First-principles data

| compound | space group | system | measured | method | remark | result |
|---|---|---|---|---|---|---|
| ordered CuGaTe1.5S0.5 | C2 | - | - | HSE | - | calculated least direct gap 1.42 eV; calculated band gap with spin-orbit coupling 1.26 eV |
| CsGaP | Immm | - | - | r²SCAN | - | shear modulus 13 GPa; Young's modulus 33 GPa |
| YCCl | C2/m | - | - | r2SCAN+rVV10 | - | formation energy -1.54 eV/atom |
| Sr24Hf3GeO32 | Pm-3m | - | - | HSE | - | calculated band gap 4.41 eV |
| Rb2Ga2Sb2O7 | P-3m1 | (0001) facet | - | r²SCAN | - | ionization energy 4.60 eV |
| Cu2InBS4 | I-42m | - | - | r²SCAN | - | formation energy -0.53 eV/atom |
| GeO2 | Ibam | - | GeO2 (rutile, P42/mnm): band gap = 4.68 eV | HSE | - | calculated band gap 5.42 eV |
| MnCo5Ga2 | I4/mmm | - | - | r²SCAN | - | volume 11.6 Å³/atom |
| Ti5O2 | C2/c | (100) facet | - | r²SCAN | - | surface energy 2.08 J/m2 |
| MoMn3B4 | Pm | (001) facet | - | r²SCAN | - | surface energy 2.44 J/m2 |
| pyrochlore Cd2Ta2O7 | - | against: water | band gap = 3.35 eV | G0W0 from r2SCAN | - | calculated band gap by G0W0 3.84 eV |
| Ti8Sn4ON3 | P-3m1 | - | - | r²SCAN | - | net magnetic moment 0.00 μB/atom |
| ZnGaSbTe | R3m | (11-20) facet | - | r2SCAN+rVV10 | - | surface energy 0.57 J/m2 |
| In18Mo2ReO36 | P-3 | - | - | r²SCAN | the magnetic order is undecided | net magnetic moment 0.02 μB/atom |
| RePt2 | Immm | neutral platinum vacancy (V_Pt) | - | r2SCAN with the RPA's correction | - | energy of a vacancy of Pt with the RPA's correction 2.09 eV |
| Pm4HgSe3 | I4/mmm | face: (0 0 1) | - | GGA-PBEsol | - | mean surface energy of the equilibrium shape 0.69 J/m²; flatness of the equilibrium shape 1; elongation of the equilibrium shape 1.02; formation energy of a 5 nm particle -1.394 eV per atom; share of the equilibrium shape on {001} 32.8 % |
| BaNbO2N | P4/mmm | (201) facet | - | r2SCAN+rVV10 | - | surface energy 1.10 J/m2 |
| Ca2MoO4 | Pbca | (001) facet | - | r2SCAN+U | - | ionization energy 3.05 eV |
| Zr2Au3Al4 | Cmce | (010) surface | - | r²SCAN | - | surface energy 1.66 J/m2 |
| Sr3Si2As4 | C2/c | - | - | DD-r2SCANH with spin-orbit coupling | - | calculated band gap 1.71 eV |
| ordered MgSe0.75S0.25 | R3m | antimony substitutional on magnesium (Sb_Mg) | - | the study of a defect in HSE06 (with r2SCAN+rVV10's lattice and size correction) | - | defect's donor level by HSE06, below the conduction-band bottom 1.48 eV; defect's acceptor level by HSE06, above the valence-band top 2.89 eV; defect's deepest level by HSE06, from the nearer band edge 1.48 eV |
| double perovskite La2MnTiO6 | - | - | - | r2SCAN+U | - | density 6.19 g/cm³; energy above competing phases -24 meV/atom |
| Ca2Rh12Sb7 | P-6 | - | - | r2SCAN, from the Fermi surface | - | mean plasma frequency 1.78 eV |
| Ca2BiO2(PO4) | Cmc21 | neutral oxygen vacancy (V_O), O-rich | - | r²SCAN | - | formation energy 4.31 eV |
| NbPd2Te3 | P21/m | (10-1) facet | - | r²SCAN | - | adsorption energy of whole H2S in r2SCAN -0.09 eV |
| HgCd2S3 | Cc | silver substitutional on cadmium (Ag_Cd) | - | the study of a defect (r2SCAN+rVV10, against HSE06's band edges, with one trapped carrier's self-interaction removed) | - | defect's formation energy in mid-gap, under the growth that favours it 0.70 eV |
| NiCo2S4 | Fd-3m | - | - | r2SCAN+rVV10 | - | net magnetic moment 0.00 μB/atom |
| ordered Cd0.5Zn0.5SiP2 | I-4 | - | - | HSE | - | net magnetic moment 0.00 μB/atom |
| ordered CuIn0.5Al0.5Se0.5S1.5 | P1 | - | - | r²SCAN | - | formation energy -0.76 eV/atom |
| Ba2NF | R-3m | - | - | r²SCAN | - | density 5.57 g/cm³; energy above competing phases -3 meV/atom; cohesive energy 4.40 eV/atom |
| BaSm2Mo4O16 | C2/c | - | - | r2SCAN (on a learned potential's structures, which DFT didn't relax again where its forces were small, with any size correction from that potential's own relaxations) | - | migration barrier for interstitial H along the easiest path 0.447 eV |
| scheelite-type CaMoO4 | - | - | volume = 12.99 Å³/atom (298 K, diffraction) | r2SCAN+rVV10 | - | volume 12.8 Å³/atom |